Calculated properties

| Formula | Symmetry | observed | Functional | Remark | Result |
|---|---|---|---|---|---|
| monoclinic ordered SnTe0.5Se0.5 | P2_1/c, #14 | - | r²SCAN+rVV10 | - | magnetic moment per atom 0.0 Bohr magnetons per atom |
| monoclinic Co7O20Te3 | P2/m, #10 | - | r²SCAN+U | - | magnetic moment per atom 0.0 Bohr magnetons per atom |
| BaHf6Ta2Sb4S24 | P-1 | - | a learned potential, on slabs that it relaxed and DFT didn't | - | weighted surface energy ⟨γ⟩ from the Wulff construction (slabs optimised with an ML potential, not with DFT) 0.32 J m⁻²; area fraction of the dominant facet family in the Wulff shape (MLIP-relaxed slabs, no DFT relaxation) 47 %; Wulff shape flatness (MLIP-relaxed slabs, no DFT relaxation) 1.84; equilibrium morphology elongation (slabs optimised with an ML potential, not with DFT) 2.02; Wulff shape sphericity (MLIP-relaxed slabs, no DFT relaxation) 0.75 |
| Cu2ReCl6 | R-3 | - | r²SCAN+rVV10 | - | V/N 21 A^3/atom |
| chalcopyrite AgAlSe2 | I-42d, #122 | band gap 2.55 eV (chalcopyrite), band gap 2.7 eV (powder, diffuse reflectance) | HSE06 | - | theoretical minimum direct energy gap 2.32 eV; theoretical band-gap energy (incl. SOC) 2.28 eV |
| LaGaTe2 | R-3m | - | r2SCAN | - | formation energy -1.1 eV atom⁻¹ |
| CsBa11Th4Au24Zn8 | P6mm | - | r2SCAN | - | G 17 GPa; elastic modulus 47 GPa |
| trigonal Ag6Cs2Cu44K | P-3, #147 | - | r2SCAN | - | formation energy 0.0 eV atom⁻¹ |
| (10-1)-oriented monoclinic As16In14MnNaZn surface | C2, #5 | - | r2SCAN | on the NaZnIn3As4 side of (10−1), O next to Na and Zn, H to As | r2SCAN activation energy for H2O dissociation from the gas phase 0.07 eV; r2SCAN H2O* dissociation barrier 0.87 eV; r2SCAN transition-state energy for H2O dissociation 0.07 eV; adsorption energy ΔE_ads of H2O dissociated into neighboring fragments, calculated with r2SCAN -0.52 eV |
| orthorhombic AlAs4Cs | Pnma, #62 | - | HSE06 | - | formation energy -0.4 eV atom⁻¹ |
| tetragonal BiGaNi2 | P4/nmm, #129 | - | r2SCAN | - | formation energy -0.1 eV atom⁻¹ |
| triclinic Ag2AsCuO4 | P1, #1 | - | HSE06 | - | theoretical minimum direct energy gap 1.67 eV; theoretical band-gap energy (incl. SOC) 1.05 eV |
| CsU2Pt4 | Immm | - | r2SCAN | - | max. atomic moment 2.11 μ_B; spontaneous magnetization 0.00 T; magnitude of the spin polarisation P at the Fermi energy 0.00 %; energy of the lowest non-ferromagnetic order relative to the ferromagnetic state -39.7 meV per magnetic atom |
| tetragonal CaCeO8V2 | I-4m2, #119 | - | HSE06 | - | theoretical E_gap 3.4 eV |
| (100)-oriented orthorhombic PdRuSbTe3 surface | Pca2_1, #29 | - | r²SCAN+rVV10 | - | surface energy 0.8 J m⁻² |
| Ba2OTe | P4/nmm | band gap 2.93 eV (single crystal, optical absorption edge) | r²SCAN+rVV10 | - | theoretical E_gap 2.1 eV |